We ran hybrid DFT (HSE06) on the (001) surface of CdHfF6 [Fm-3m] (8.4 Å film) and found that its calculated minimum vertical band gap is 7.532 eV. We ran HSEsol on a two-dimensional crystal of BiSbSe$_{3}$ [Pmn2$_{1}$] (3 layers) and found that its calculated minimum vertical band gap is 1.477 eV and its m$_{h}$* (harmonic average over directions) is 0.619 m_0. When the (10-10) Ra$_{2}$SrPo$_{3}$ surface [P-3m1] (4.4 Å film) is calculated with TM (remark: doubtful: the gap is so narrow that the bands may be crossed or inverted), the calculated minimum vertical band gap is 0.110 eV. When the cesium sodium copper sulfide CsNa$_{2}$CuS$_{2}$ [I4/mmm] is calculated with HSE12, the calculated minimum vertical band gap is 4.195 eV. When the (001) surface of AgAs2 [P21/c] (15.4 Å film) is calculated with hybrid DFT (HSE06), the calculated minimum vertical band gap is 0.779 eV. We ran GW (G₀W₀@PBEsol) on a sheet of As2OS2 [P1] (1 layer) and found that its calculated minimum vertical band gap is 3.836 eV. We ran HISS on the (110) facet of francium thallium aluminum fluoride Fr$_{2}$TlAlF$_{6}$ [Fm-3m] (6.4 Å film) and found that its calculated minimum vertical band gap is 6.501 eV. In the lab, bulk GeO2 (rutile, P42/mnm) shows a band gap of 4.68 eV. We ran mTASK on the (010) GeO$_{2}$ surface [Cc] (13.4 Å film) (remark: doubtful: the cells may differ in a second way, such as a distortion that only some of them made, so their differences needn't come from the stated change) and found that its calculated minimum vertical band gap is 4.223 eV. We ran hybrid DFT (HSE06) on the (100) SrSeO$_{3}$ surface [P2$_{1}$/m] (4.2 Å film) and found that its calculated minimum vertical band gap is 5.426 eV. In the lab, LaBS3 (Pna21) shows a band gap of 3.18 eV. We ran HISS on LaBS3 [P21/m] and found that its calculated minimum vertical band gap is 2.677 eV. We ran rev-vdW-DF2 on the (11-20) facet of lithium beryllium arsenide LiBeAs [P6$_{3}$mc] (3.8 Å film) and found that its calculated minimum vertical band gap is 1.135 eV. We ran HSE06+D3 on a two-dimensional crystal of PdSe$_{6}$I$_{2}$ [P-1] (1 layer) and found that its calculated minimum vertical band gap is 2.277 eV. We ran hybrid DFT (HSE06) on the (10-10) surface of Cs2LaAgI6 [P-3m1] (21.7 Å film) and found that its calculated minimum vertical band gap is 3.528 eV. We ran hybrid DFT (HSE06) on the (010) facet of scandium indium nitride Sc$_{2}$InN$_{3}$ [Pmmn] (9.1 Å film) and found that its calculated minimum vertical band gap is 2.518 eV. When the (11-20) surface of In2Al2BAs5 [R3m] (4.0 Å film) is calculated with DFT-PBEsol, the calculated minimum vertical band gap is 1.536 eV. When the (11-20) surface of Cd5S3Te2 [R3m] (8.6 Å film) is calculated with HISS, the calculated minimum vertical band gap is 2.504 eV. When a sheet of InGa2Te2Se [Cm] (1 layer) is calculated with rev-vdW-DF2, the calculated minimum vertical band gap is 1.283 eV. We ran DFT (r2SCAN) on the (100) Ag$_{2}$CdSiTe$_{4}$ surface [I-42m] (12.5 Å film) and found that its calculated minimum vertical band gap is 1.132 eV. When the barium aluminum titanium oxide BaAl$_{2}$Ti$_{2}$O$_{8}$ [P-3] is calculated with r2SCAN+D3(BJ), the calculated minimum vertical band gap is 5.301 eV. We ran HSE12s on the (010) Ga$_{3}$Al$_{2}$As$_{4}$Sb surface [Cm] (8.2 Å film) and found that its calculated minimum vertical band gap is 1.815 eV. When a two-dimensional crystal of palladium tin sulfide PdSnS$_{4}$ [P2/m] (1 layer) is calculated with MS-B86bl, the calculated minimum vertical band gap is 1.471 eV. When a (100) film of CaAl2Te4 (about 12 Å thick (on the ordered crystal's own axes)) is calculated with HSE12, the calculated minimum vertical band gap is 2.603 eV. When AuKCl2(11-20) [P6_3/mmc] (7.4-Å-thick slab) is calculated with MS1, the calculated minimum vertical band gap is 3.925 eV. When the (010) surface of Mg2AgInSe4 [Cm] (6.4 Å film) is calculated with hybrid DFT (HSE06), the calculated minimum vertical band gap is 1.868 eV.